Formula, Space group, System, Functional, Remark, Ionization potential [eV], experimental value
rh-indium sesquioxide(0001) surface, -, 9.6 Å film, PBE, -, 6.34, In2O3 (Ia-3): ionisation energy = 8.15 eV
ordered Ga0.5Al0.5P(11-20) surface, No. 160, 7.8 Å film, HSE06@PBE, -, 6.01, -
Y3In2N5, R-3m, "(11-20) surface, 5.2 Å film", PBE, -, 3.48, -
ordered Hf0.5Zr0.5Se2(0 1 0) surface, No. 11, 4.0 Å film, PBE, -, 5.98, -
norsethite MgBaC2O6(11-20) surface, No. 166, 5.1 Å film, r2SCAN, -, 6.73, -
Si2GeP3, -, sheet, LDA, doubtful: the result may have an error that comes from the set-up or the analysis, 5.93, -
r-BN, R3m, "sheet, 3 layers", LDA, doubtful, 5.85, -
mercuric sulfate, No. 31, "2D sheet, 2 layers", PBE+D3(BJ), -, 7.15, -
alpha-SnO, P4/nmm, "sheet, 1 layer", PBEsol, -, 5.47, "SnO (P4/nmm): ionisation energy = 4.65 eV (film, p-type, measured in air, photoelectron spectroscopy in air)"
LiAgCl2(10-10) surface, No. 166, 6.4 Å film, HSE03, -, 6.73, -
FeMoCsP2(1 0 0) surface, No. 119, 3.9 Å film, PBE, doubtful, 3.74, -
AlGaInSb3(11-20) surface, No. 156, 8.9 Å film, PBEsol, -, 4.69, -
1T-HfS2, P-3m1, "sheet, 3 layers", PBE+D3(BJ), -, 6.32, -
zinc(II) oxide, -, "slab model of the (10-10) surface, about 11 Å thick", HSE06@PBE, -, 7.36, -
zinc-blende SiGe, F-43m, "(110) surface, 3.9 Å film, hydrogen-capped", PBEsol, -, 4.96, -
CuLuNI(11-20) surface, No. 156, 3.7 Å film, PBEsol, -, 4.30, -
TiGe2O6, C2, "(001) surface, 5.9 Å film", PBEsol, -, 7.81, -
SnGeSe2, Pmc21, "sheet, 1 layer", rSCAN, doubtful, 5.05, -
cubic argentous oxide(1 1 1) surface, No. 224, 5.6 Å film, PBE+D3(BJ), -, 5.23, -
ordered InAs0.5Sb0.5(11-20) surface, No. 156, 6.7 Å film, PBE+D3(BJ), -, 4.98, -
aluminium oxide(11-20) surface, No. 148, 4.8 Å film, PBE, -, 6.97, -
rhombohedral tungsten disulphide, -, "2D sheet, 4 layers", HSE06@PBE, doubtful, 5.09, "WS2 (R3m): ionisation energy = 5.74 eV (film, 1 layer)"